When Ga₂Ir₂La in I4/mmm is calculated with DFT-HSE06, the lowest Γ-point phonon frequency excluding acoustic modes (imaginary reported as negative) is 92.87 cm-1. When Ni2CuIn in P4/mmm is calculated with DFT-HSE06 (remark: doubtful: it includes the strain energy of another functional's geometry), the formation enthalpy is -0.09 eV per atom. We ran HISS on MgCdGe in F-43m and found that its calculated min. direct gap is 0.763 eV. We ran DFT (LDA) on FePTe₄ in C2/m and found that its D(E) averaged from about 0.2 eV below to about 0.2 eV above EF is 0.654 states/eV per atom. We ran PBEsol+D3 on simple hexagonal Si in P6/mmm (started as P6/mmm) and found that its reflectance (589 nm) is 69.94 %, its refractive index n (λ = 589 nm) is 5.140, its imaginary part of the refractive index at 589 nm is 5.541, its refractive index n (λ = 193 nm) is 0.400 and its imaginary part of the refractive index at 193 nm is 2.811. Experiment gives Si (Fd-3m) a refractive index of 3.49 (average index). When Ga₂Mn in P4/mmm is calculated with PET-OMat-S (machine-learned potential), the K0 is 99 GPa. When Al₃Zr₅ in I4/mcm (uniaxially strained by -0.75% along [001]) is calculated with DFT-r2SCAN, the a-axis length is 11.08 Å, the cell parameter along the c axis is 5.349 Å, the crystallographic density Dx is 5.432 g/cm³, the mean nearest-neighbor separation is 2.839 Å, the distance from aluminum to the closest atom in its first coordination shell is 2.675 Å and the largest Al–ligand distance in the first coordination shell is 3.122 Å. In experiments on unstrained Al3Zr5 (W5Si3 type, I4/mcm), a = 11.049, c = 5.396 Å. In experiments on unstrained Al3Zr5 (phase not stated), the density is 5.392 g/cm³ (X-ray density). When NiTa₃ in Pm3̄n is calculated with DFT-PBEsol, the polycrystalline shear modulus in the Voigt-Reuss-Hill approximation is 101.7 GPa, the aggregate Young's modulus Y (VRH) is 264.3 GPa, the stiffness matrix element C11 is 437.9 GPa, the stiffness matrix element C12 is 109.4 GPa, the stiffness matrix element C44 is 73.07 GPa and the Poisson's ratio (Voigt–Reuss–Hill average) is 0.299. When Al₄Co₂TaTi in Pmm2 (+1.5% biaxial strain in (010), no Poisson relaxation) is calculated with PET-OMat-S (machine-learned potential), the elastic strain energy is 6.103 meV/atom and the average of the two in-plane principal stresses (tension taken as positive) is 4.359 GPa. We ran DFT-PBEsol on YCd₂SrTe₄ in P2/m and found that its V/N is 30.6 Å3/atom. When Li2MoF6 in P312 (-0.5% biaxial strain in the (0001) plane) is calculated with DFT-PBEsol, the net spin moment is 0.22 Bohr magnetons per atom. We ran PET-OMAD-S (machine-learned potential) on Pb₂Ca₂KRb₃ in Pm and found that its formation enthalpy is -0.08 eV per atom. When Hg₂SSe in R3m (R3m configuration, 12% heteroatomic pairs) is calculated with DFT-r2SCAN, the crystallographic density Dx is 7.624 g/cm³, the mean nearest-neighbor separation is 2.614 Å, the a-axis length is 4.286 Å and the cell parameter along the c axis is 84.14 Å. We ran MACE-MPA-0 (machine-learned potential) on CaWO4 in I41/a (+1.5% uniaxial strain along [001]) and found that its V/N is 13.8 Å3/atom. Experimentally, unstrained CaWO4 (I41/a) has a volume of 13.03 Å³/atom (diffraction). When Ca2Lu2O5 in P4/mmm is calculated with DFT-PBEsol (remark: doubtful: the cell is unstable against strain in DFT), the stiffness matrix element C11 is 149.2 GPa, the stiffness matrix element C12 is 158.7 GPa, the stiffness matrix element C13 is 71.88 GPa, the stiffness matrix element C33 is 143.8 GPa and the stiffness matrix element C44 is 21.23 GPa. When LiRbGeF₆ in P312 ((112̄0) in-plane biaxial strain of +2%) is calculated with DFT-HSE06, the calculated min. direct gap is 8.596 eV, the optical transition energy (median) is 18.42 eV, the elastic strain energy is 1.138 meV/atom and the average of the two in-plane principal stresses (tension taken as positive) is 0.942 GPa. We ran r2SCAN+rVV10 on TiFe2Zn in P4/mmm (on the lattice of TiFe2Cd) (remark: doubtful) and found that its D(E) averaged from about 0.2 eV below to about 0.2 eV above EF is 0.690 states/eV per atom, its average vF is 2.928 10⁵ m/s, its spin polarisation near the Fermi level is -40.63 % and its highest spin moment of any atom is 2.891 Bohr magnetons. We ran rev-vdW-DF2 on Mg2Sc2S3Te2 in P-3m1 (on the lattice of Mg2Al2S3Te2) and found that its calculated min. direct gap is 1.529 eV. When FeMn₃Y₂Si₄ in P4̄m2 (+3% shear, axes [001] and [110]) is calculated with DFT-PBEsol, the D(E) averaged from about 0.2 eV below to about 0.2 eV above EF is 0.496 states/eV per atom, the spin polarisation near the Fermi level is -10.16 %, the highest spin moment of any atom is 1.965 Bohr magnetons, the elastic strain energy is 3.981 meV/atom and the stress in shear is 2.867 GPa. When Au2CdSiS3Se in Cm is calculated with DFT-HSE06, the calculated min. direct gap is 1.838 eV and the optical transition energy (median) is 6.092 eV. We ran PET-OMat-S (machine-learned potential) on Sc2Hf3N4 in P-3m1 and found that its stiffness matrix element C44 is 108.6 GPa, its Poisson's ratio (Voigt–Reuss–Hill average) is 0.234, its polycrystalline longitudinal sound velocity is 6.052 km/s, its isotropic aggregate VS is 3.568 km/s and its θD^el is 501.9 K. When Ag2CuPO4 in P1 (-1.6% uniaxial strain along [001]) is calculated with BEEF-vdW, the mh* (harmonic average over directions) is 2.615 m₀. When chalcostibite CuSbS2 in Pnma (at 4.5 GPa) is calculated with r2SCANh, the calculated min. direct gap is 1.875 eV. Experimentally, CuSbS2 (Pnma) at ambient pressure has a smallest direct gap of 1.6 eV (300 K, optical absorption). We ran DFT-r2SCAN on CdMg₃F₈ in Cmmm and found that its calculated min. direct gap is 6.139 eV. When BiPO4 in Cmcm is calculated with DFT-HSE06, the strong-absorption edge at α = 10 × 10⁴ cm⁻¹ is 5.109 eV, the reflectance (589 nm) is 10.06 %, the refractive index n (λ = 589 nm) is 1.929, the imaginary part of the refractive index at 589 nm is 0.000, the refractive index n (λ = 193 nm) is 2.149 and the imaginary part of the refractive index at 193 nm is 0.725. We ran SevenNet-0 (machine-learned potential) on Zr4TiSe5 in C2/m and found that its K0 is 79 GPa. We ran r2SCAN+D4 on C₁₀H₁₂N₂O₄ in P1̄ and found that its mh* (harmonic average over directions) is 1.892 m₀. We ran DFT-r2SCAN on Ag₂Pd₅Sb in I4/mmm and found that its V/N is 16.1 Å3/atom. When AgZnNbO4 in C2 (C2 order) is calculated with DFT-PBEsol, the calculated energy gap is 1.42 eV. We ran mBEEF on ZrY₂N₃ in P3̄m1 and found that its calculated energy gap is 0.00 eV. When Ga₃BN₃P in Cm (3 GPa) is calculated with DFT-HSE06 (remark: doubtful), the calculated energy gap is 0.53 eV. When ZnMn₂W in P4/mmm is calculated with DFT-HSE06 (remark: doubtful), the polycrystalline shear modulus in the Voigt-Reuss-Hill approximation is 74.34 GPa, the aggregate Young's modulus Y (VRH) is 181.1 GPa, the stiffness matrix element C11 is 187.3 GPa, the stiffness matrix element C12 is 84.27 GPa, the stiffness matrix element C13 is 69.37 GPa and the stiffness matrix element C33 is 151.1 GPa.